DFT results

## tetragonal Fe₄Ni₃ in I4/mmm
GGA-PBEsol results
density: 8.620 g/cm³
mean distance to the nearest neighbour: 2.413 Å
lattice constant a: 2.853 Å
lattice constant c: 18.90 Å
mean distance from the Ni site to its 8 nearest neighbours: 2.424 Å

## rhombohedral ZnBaGe₂O₆ in R-3, same cell size and shape as SrZnGe₂O₆
GGA-PBEsol results
elastic Debye temperature: 440.7 K

## Lu2Ge2O7 in P43212
r²SCAN results
lowest optical phonon at the zone centre (negative if imaginary): 59.21 cm⁻¹
mean electronic relative permittivity: 3.558
long-wavelength refractive index (mean over directions): 1.886
birefringence (extraordinary less ordinary index): -0.010

## rhombohedral Ti₄Cu₂Co in R-3m, same cell size and shape as CoCu₂Al₄
HSE results
calculated band gap: 0.00 eV

## monoclinic ZrMgAg₂SeS₃ in Pm
vdW-DF-cx results
volume: 21.3 Å³/atom

## rhombohedral Ga₄AuSb in R-3m
optB86b-vdW results
density of states within about 0.2 eV of the Fermi level: 0.408 states/eV per atom

## tetragonal CuMgBa in P4/nmm, under biaxial strain of +2% in the (001) plane
r²SCAN results
volume: 30.3 Å³/atom

## B1 CdO
DFT-LDA results
volume: 12.5 Å³/atom
experiment: volume 12.95 Å³/atom (diffraction)